{"formula": "L12 TiCo3", "sg": "Pm-3m", "xc": "PW91", "remark": "doubtful", "total magnetic moment per atom [μB per atom]": 0.7}
{"formula": "wurtzite aluminum antimonide", "sg": "#186", "case": "-1% biaxial strain in the (10-10) plane", "xc": "DFT-PBEsol", "E_strained − E_unstrained [meV atom⁻¹]": 2.197, "average in-plane stress (tensile positive) [GPa]": -1.107}
{"formula": "Sc4CdPb", "sg": "#187", "xc": "SevenNet-0 (machine-learned potential)", "C44 [GPa]": 8.46}
{"formula": "YNbO4 (yttrium niobate)", "sg": "#4", "xc": "DFT-r2SCAN", "remark": "doubtful", "conduction-band effective mass [m0]": 1.73}
{"formula": "PbCd2SeTe2", "sg": "#44", "case": "at 2 GPa", "xc": "HSE06@PBE", "calculated minimum direct band gap [eV]": 1.666}
{"formula": "Cd4S3Te", "sg": "P3m1", "case": "-2.4% biaxial strain in the (0001) plane", "xc": "vdW-DF-C09", "E_strained − E_unstrained [meV atom⁻¹]": 8.439, "average in-plane stress (tensile positive) [GPa]": -2.093}
{"formula": "Ba2GeVS6", "sg": "#164", "xc": "PET-OMat-S (machine-learned potential)", "formation energy [eV/atom]": -1.1}
{"formula": "Na2PdC2", "sg": "P-3m1", "case": "-2% biaxial strain in the (0001) plane", "xc": "DFT-PBEsol", "remark": "doubtful", "direction-averaged hole mass mh (harmonic mean) [m0]": 0.759}
{"formula": "NaBiTi2O6 (bismuth sodium titanate)", "sg": "#146", "xc": "MACE-MPA-0 (machine-learned potential)", "formation energy [eV/atom]": -2.6}
{"formula": "CrFeNi2P2", "sg": "#189", "xc": "DFT-PBEsol", "remark": "doubtful: it includes the strain energy of another functional's geometry", "formation energy [eV/atom]": -0.6}
{"formula": "Pt4Pd", "sg": "#166", "xc": "PET-MAD-S 1.6 (machine-learned potential)", "formation energy [eV/atom]": 0.0}
{"formula": "SiC (silicon carbide)", "sg": "#186", "case": "+1.6% biaxial strain in the (0001) plane", "xc": "GFN1-xTB (tight binding)", "cell volume per atom [Å^3/atom]": 12, "experiment": "unstrained SiC (R3m): volume 10.33 Å³/atom (diffraction)"}
{"formula": "HfTiS2Se2", "case": "two-dimensional crystal, +1.6% biaxial strain in its plane", "xc": "DFT-r2SCAN", "calculated minimum direct band gap [eV]": 0.546}
{"formula": "HfS2 (hafnium disulfide)", "case": "two-dimensional crystal, on the lattice of TiS2", "xc": "HSEsol", "ionization energy [eV]": 6.3}
{"formula": "MgCd2HgSe4", "sg": "Pmm2", "xc": "DFT-PBE", "remark": "without LO-TO splitting", "ω_max(Γ) [cm^-1]": 270}
{"formula": "Nb2MoVO8", "sg": "#6", "xc": "DFT-PBEsol", "N(E) within ~0.4 eV of EF [states/eV per atom]": 0.519, "spin polarization near the Fermi level [%]": 17.99, "max. atomic spin moment ms [μB]": 1.363}
{"formula": "Mg3ZnO4", "sg": "#221", "case": "-1% biaxial strain in the (001) plane", "xc": "HSE06@PBE", "calculated bandgap [eV]": 4.0}
{"formula": "MgMnO2", "sg": "#141", "xc": "DFT-r2SCAN", "max. atomic spin moment ms [μB]": 4.500}
{"formula": "La2AuO4", "sg": "#139", "xc": "SCAN", "remark": "doubtful", "N(E) within ~0.2 eV of EF [states/eV per atom]": 0.059}
{"formula": "Co4Ge7Si", "sg": "C2", "case": "-0.75% uniaxial strain along [100]", "xc": "DFT-PBE", "N(E) within ~0.4 eV of EF [states/eV per atom]": 0.425, "E_strained − E_unstrained [meV atom⁻¹]": 0.569, "σ_uniaxial (tensile > 0) [GPa]": -1.353}
{"formula": "CsK2ScV2O8", "sg": "P-3m1", "case": "-1% uniaxial strain along [11-20]", "xc": "DFT-PBE", "calculated minimum direct band gap [eV]": 3.174}
{"formula": "K2NiF4-type strontium orthostannate", "sg": "#139", "case": "-0.8% biaxial strain in the (110) plane", "xc": "rigid-ion Morse (force field)", "E_strained − E_unstrained [meV atom⁻¹]": 1.317, "average in-plane stress (tensile positive) [GPa]": -1.780}
{"formula": "Cd2Mg2S3Te", "sg": "Pmmm", "case": "at 4 GPa", "xc": "CHGNet 0.3.0 (machine-learned potential)", "cell volume per atom [Å^3/atom]": 21}
{"formula": "Li2WO4 (lithium tungstate)", "sg": "#227", "case": "+1.2% biaxial strain in the (001) plane", "xc": "DFT-PBEsol", "static εr": 11, "experiment": "unstrained Li2WO4 (R-3): static permittivity 5.5 (ceramic, at microwave frequency, sintered at 640 C)"}
{"formula": "CuSbSe2 (copper antimony diselenide)", "sg": "#156", "xc": "DFT-PBEsol", "cell volume per atom [Å^3/atom]": 25}
{"formula": "cesium-I", "xc": "PET-MAD-S 1.6 (machine-learned potential)", "Voigt–Reuss–Hill shear modulus [GPa]": 1.18, "Hill-averaged Young's modulus [GPa]": 2.90, "C11 [GPa]": 4.62, "C12 [GPa]": 0.37, "C44 [GPa]": 0.78, "Poisson's ratio from the Hill-averaged bulk and shear moduli": 0.229, "experiment": "shear modulus 0.65 GPa (bcc), Young's modulus 1.716 GPa (bcc, 298 K), C11 2.47 GPa (bcc), C12 2.06 GPa (cubic, single crystal, 78 K), C44 1.48 GPa (bcc, single crystal, 78 K), Poisson's ratio 0.295"}
{"formula": "AlGa3P4", "sg": "#215", "xc": "DFT-PBE", "calculated minimum direct band gap [eV]": 1.762}
{"formula": "AsAl2BN4", "sg": "#8", "xc": "PBE+D3(BJ)", "direction-averaged hole mass mh (harmonic mean) [m0]": 1.009}
{"formula": "MnGeN2", "sg": "P3m1", "case": "+2% biaxial strain in the (0001) plane", "xc": "DFT-PBEsol", "remark": "not the ground state", "total magnetic moment per atom [μB per atom]": 0.7}
{"formula": "WS2", "case": "sheet, +0.8% uniaxial strain in its plane, at right angles to a shortest lattice vector", "xc": "DFT-PBE", "E_strained − E_unstrained [meV atom⁻¹]": 0.753, "2D uniaxial stress σ (positive in tension) [N/m]": 1.084}
{"formula": "LuTaO4 (lutetium tantalate)", "sg": "#7", "xc": "DFT (LDA)", "conduction-band effective mass [m0]": 1.61}
{"formula": "HfTaSe2Te2", "case": "two-dimensional crystal, +1% uniaxial strain along a shortest lattice vector", "xc": "DFT-PBEsol", "remark": "doubtful", "WF [eV]": 4.4}